Within MS2, In₂BP₃O₁₂ (P6₃/m) is found to have a lattice parameter a of 8.185 Å and a c-axis lattice parameter of 7.787 Å. In the lab, it shows a = 8.17, c = 7.737 Å (293 K, diffraction).
Within vdW-DF-cx, PrAlO₃ (R3̄c) is found to have a lattice parameter a of 5.352 Å and a c-axis lattice parameter of 12.962 Å. In experiments on PrAlO3 (R-3c), a = 5.334, c = 12.97 Å.
wolframite-type MgWO4 (P2/c) was studied in PBEsol, where its lattice parameter a equals 4.692 Å, its cell length b equals 5.684 Å, its c-axis lattice parameter equals 4.921 Å and its beta equals 90.56 degrees. As measured, it has a = 4.689, b = 5.675, c = 4.929 Å (on the paper's own axes).
Within MS2, bixbyite In₂O₃ (Ia3̄) is found to have a lattice parameter a of 10.161 Å. When it is measured, a = 10.117 Å (bixbyite).
Within SCAN, MnSn2 (I4/mcm) is found to have a lattice parameter a of 6.713 Å and a c-axis lattice parameter of 5.536 Å. When MnSn2 (I4/mcm) is measured, a = 6.644, c = 5.421 Å (157 K, diffraction).
CaB₃O₃(OH)₅·4H₂O (P2₁/c) was studied in BLYP, where its lattice parameter a equals 8.495 Å, its cell length b equals 12.488 Å, its c-axis lattice parameter equals 10.829 Å and its beta equals 113.24 degrees.
Within r2SCAN+D4, α-Pt₂Si is found to have a lattice parameter a of 3.937 Å and a c-axis lattice parameter of 5.930 Å. Measurements on it find a = 3.93, c = 5.92 Å (ZrH2 type).
Within RPBE, Tl₂Ba₂CaCu₂O₈ (I4/mmm) is found to have a lattice parameter a of 3.946 Å and a c-axis lattice parameter of 30.776 Å. Measurements on it find a = 3.86, c = 29.39 Å (Bi2212 type).